First-principles data

Task: estimate the AM05 result for α-BiFeO3 (remark: doubtful: it includes the strain energy of another functional's geometry).
Answer: formation energy per atom -1.2 eV per atom

Q: What does PET-OMAD-S (machine-learned potential) give for ZrHfSi2 (Pmmm, No. 47)?
A: The frequency of the lowest Γ-point optical mode (negative values denote imaginary frequencies) is 107.1 cm^-1.

Q: What does RPBE give for Na2TaNbO6 (P4/mmm, No. 123)?
A: The formation energy per atom is -2.6 eV per atom.

Task: estimate the PBE result for TiMnSn4 (P6222).
Answer: net magnetization 0.4 Bohr magnetons per atom

Task: estimate the PBE result for ZrHf2TiS8 (C222, No. 21) (uniaxial strain ε = +1% along [001]).
Answer: a 7.037 Å, lattice constant b 11.08 Å, lattice parameter c 7.154 Å, theoretical density 4.479 g/cc, ⟨dNN⟩ 2.480 Å and shortest Hf–neighbor distance in the first coordination shell 2.523 Å

When BaMnSb2 (I4/mmm) is measured, the ordered moment is 3.95 μB (for Mn, at 4 K, by neutron diffraction, on a single crystal).
Task: estimate the r2SCAN result for BaMnSb2 (I4/mmm, No. 139) (+1.5% strain along [110], no Poisson relaxation).
Answer: largest local spin magnetic moment μ_spin 4.169 Bohr magnetons, energy relative to the unstrained structure 1.517 meV atom⁻¹ and uniaxial tensile stress (negative in compression) 1.101 GPa

Q: What does PBEsol give for In4PAs3 (I212121)?
A: The mean atomic volume is 27 Å3/atom.

Task: estimate the PET-OMAD-S (machine-learned potential) result for VTiCN (R3m, No. 160).
Answer: mean atomic volume 9 Å3/atom